Simulation summary

Q: What does r2SCAN give for FeScF6 [Fm-3m]?
A: The V/N is 15.3 Å³/atom.

Q: What does r2SCAN give for MnFe5Pt2 [P-4m2]?
A: The V/N is 13.3 Å³/atom.

Q: What does r2SCAN+U give for Li13Co6RuO20 [P1]?
A: The V/N is 8.1 Å³/atom.

Q: What does r2SCAN+rVV10 give for Y2RuTe2 [No. 122]?
A: The V/N is 25.8 Å³/atom.

Q: What does r2SCAN+D4 give for ZrCl4 [No. 13]?
A: The V/N is 28.3 Å³/atom.
In experiments on it, the volume is 27.82 Å³/atom (diffraction).

Q: What does r2SCAN give for CaGa2N2 [No. 194]?
A: The V/N is 13.2 Å³/atom.

Task: estimate the r2SCAN+U+rVV10 result for MoBrCl3 [No. 2].
Answer: V/N 25.8 Å³/atom

Q: What does r2SCAN+U give for CsMnSbO4 [No. 129]?
A: The V/N is 15.3 Å³/atom.